Q: What does r2SCAN meta-GGA give for MgAu5Ag2 (I4/mmm, no. 139) (-0.75% biaxial strain in the (100) plane)?
A: The c-axis lattice parameter is 16.57 Å, the volumetric mass density is 14.73 g/cc, the mean nearest-neighbour (NN) spacing is 2.878 Å, the minimum first-shell distance around Ag is 2.887 Å, the d_max from Ag to its first coordination shell is 2.962 Å and the strain perpendicular to the (100) plane is 1.156 %.

Q: What does GLLB-SC give for baddeleyite-type titanium dioxide (+3% uniaxial strain along [010])?
A: The computed min. direct gap is 4.365 eV.
In experiments on unstrained TiO2 (anatase, I41/amd), the smallest direct gap is 3.98 eV (experiment quoted from earlier work).

Q: What does HISS give for AgAuCu3In (P-3m1, no. 164) (P-3m1 order with 100% unlike pairs) (remark: doubtful: it includes the strain energy of another functional's geometry)?
A: The E − E(P3m1 ordering) is 5.826 meV per atom.

Task: estimate the DFT-LDA result for Ba2Mg6Si2Ge (Imm2, no. 44).
Answer: computed bandgap 0.00 eV

Q: What does r2SCAN+D3(BJ) give for In3GaSe3S (Cm, no. 8) (-1% biaxial strain in the (100) plane)?
A: The electron effective mass m* is 0.15 mₑ.

Task: estimate the MACE-MPA-0 (machine-learned potential) result for ZnZrO3 (zinc zirconate) (I4/mcm, no. 140).
Answer: formation enthalpy -2.31 eV atom⁻¹

Task: estimate the DFT-LDA result for CaMgO4 (R-3, no. 148) (P-1 order with 50% unlike pairs).
Answer: computed bandgap 3.27 eV

Q: What does DFT (PBEsol) give for Ca2Zn4AlSi3 (C222)?
A: The volume per atom is 17.7 A^3/atom.

Task: estimate the ωB97X result for Cu4CdHgBr8 (Amm2, no. 38).
Answer: computed bandgap 6.29 eV

Q: What does r2SCAN meta-GGA give for InSbTe2 (P4/mmm, no. 123)?
A: The volume per atom is 30.9 A^3/atom.

Task: estimate the TPSS result for Ti (titanium) (P6/mmm, no. 191).
Answer: volume per atom 16.7 A^3/atom
In the lab, Ti (P63/mmc) shows a volume of 17.66 Å³/atom (diffraction).

Task: estimate the DFT-LDA result for RbAsF4 (C2, no. 5) (remark: doubtful: it includes the strain energy of another functional's geometry).
Answer: formation enthalpy -2.58 eV atom⁻¹

Task: estimate the DFT-LDA result for Sn7C6Si (R3m, no. 160).
Answer: mean density of states in a window of roughly ±0.4 eV centred on EF 0.245 states/eV per atom

Task: estimate the DFT (PBEsol) result for Ba3Cr2O8 (barium chromate(V)) (R-3m, no. 166) (+0.75% biaxial strain in the (10-10) plane).
Answer: mean density of states in a window of roughly ±0.4 eV centred on EF 0.398 states/eV per atom, electron spin polarization in an energy window around EF 97.98 %, max. atomic spin moment ms 0.700 Bohr magnetons, E_strain 0.706 meV per atom and avg. in-plane stress (+ = tension) 0.977 GPa

Task: estimate the EAM (force field) result for CuNiPt2 (P-1, no. 2).
Answer: Hill shear modulus 51.24 GPa, Hill-averaged Young's modulus 141.7 GPa, Hill-averaged Poisson ratio 0.383, speed of sound (longitudinal, polycrystalline) 4.009 km s⁻¹, transverse elastic wave velocity in the polycrystal 1.748 km s⁻¹ and θD from the mean sound velocity 252.0 K

Q: What does DFT (PBEsol) give for Fe5Co2Sn (I4/mmm)?
A: The computed bandgap is 0.00 eV.

Q: What does WC give for Sc4C3P (R-3m) (remark: doubtful: it includes the strain energy of another functional's geometry)?
A: The formation enthalpy is -0.60 eV atom⁻¹.

Q: What does DFT (PBEsol) give for LiYbRhSb (F-43m, no. 216)?
A: The volume per atom is 17.6 A^3/atom.

Q: What does DFT (PBEsol) give for monoclinic cesium tetraiodocadmate (P21/m, no. 11)?
A: The volume per atom is 47.5 A^3/atom.
Experiment gives Cs2CdI4 (P21/m) a volume of 48.66 Å³/atom (295 K, diffraction).

Q: What does PET-OMat-S (machine-learned potential) give for MnFe3Co2Pt4 (Pmm2, no. 25)?
A: The Hill shear modulus is 122.9 GPa, the Hill-averaged Young's modulus is 314.5 GPa, the Hill-averaged Poisson ratio is 0.279, the speed of sound (longitudinal, polycrystalline) is 5.248 km s⁻¹, the transverse elastic wave velocity in the polycrystal is 2.904 km s⁻¹ and the θD from the mean sound velocity is 412.1 K.

Task: estimate the optB88-vdW result for C20H12F2N4O4 (C2/c, no. 15) (+1% biaxial strain in the (100) plane).
Answer: computed bandgap 1.48 eV

Task: estimate the r2SCAN+D3(BJ) result for SiSSe (P21/c, no. 14) (-2% uniaxial strain along [001]).
Answer: volume per atom 24.7 A^3/atom

Task: estimate the WC result for USn (R-3m) (+2.4% uniaxial strain along [0001]).
Answer: mean density of states in a window of roughly ±0.2 eV centred on EF 2.179 states/eV per atom, Fermi velocity averaged over the Fermi surface 2.406 10⁵ m/s, electron spin polarization in an energy window around EF 53.27 % and max. atomic spin moment ms 1.757 Bohr magnetons

Task: estimate the r2SCAN meta-GGA result for LaSH (P-6m2, no. 187).
Answer: K0 83 GPa